Calculated properties

When tetragonal TeI$_2$ (P4$_2$/mnm, #136) is calculated with r²SCAN+D4, the ΔE$_f$ is -0.22 eV per atom.
We ran DFT-PBE on tetragonal HfNbTi$_2$O$_8$ (P422, #89) (remark: doubtful) and found that its DOS within ~0.4 eV of E$_F$ is 0.307 states/eV per atom and its spin polarisation near the Fermi level is 67.33 %.
When monoclinic ScCu$_2$AlO$_4$ (C2/m, #12) is calculated with DFT-PBEsol, the shortest Cu nearest-neighbour distance is 1.845 angstrom and the longest Cu bond length in the first coordination shell is 1.846 angstrom.
We ran MACE-MPA-0 (machine-learned potential) on orthorhombic GeZrO$_3$ (Amm2, #38) and found that its cell volume per atom is 14.8 Å³/atom.
Experimentally, Sr2GaSbO6 (I4/m) has a band gap of 3.52 eV (powder, 295 K, diffuse reflectance). We ran hybrid DFT (HSE06) on cubic double perovskite Sr$_2$GaSbO$_6$ and found that its theoretical bandgap energy is 2.81 eV.
When rhombohedral KRbPb$_2$O$_3$ (R-3m, #166) is calculated with DFT (LDA), the lowest zone-center optical phonon frequency (negative if imaginary) is -133.9 cm⁻¹.
When CuZr (Cmcm) is calculated with EAM (force field) (remark: doubtful: it relaxed to a cell whose proportions differ from the given one's by over 8%), the cell volume per atom is 18.2 Å³/atom.
When orthorhombic Ti$_2$SiGeO$_8$ (Immm, #71) (+1% biaxial strain parallel to (001)) is calculated with PET-MAD-S 1.6 (machine-learned potential), the total energy per atom referenced to zero strain is 4.213 meV/atom and the half-trace of the in-plane stress tensor (compression negative) is 6.921 GPa.
Experimentally, unstrained ScN (Fm-3m) has a band gap of 0.9 eV. When hexagonal ScN (P6$_3$mc, #186) (with the lattice vectors of InN) is calculated with WC, the theoretical bandgap energy is 2.75 eV.
When hexagonal Sc$_2$MnSiN$_4$ (P-6m2, #187) is calculated with SCAN, the DOS within ~0.2 eV of E$_F$ is 0.106 states/eV per atom, the spin polarisation near the Fermi level is -19.45 % and the largest single-site spin moment (m$_{max}$) is 4.139 μB.
When NiCuCd4 (P6222) is calculated with DFT-PBE, the cell volume per atom is 18.4 Å³/atom.
We ran HSE06@PBE on orthorhombic InAl$_2$BN$_4$ (Amm2, #38) and found that its theoretical minimum vertical band gap is 1.271 eV.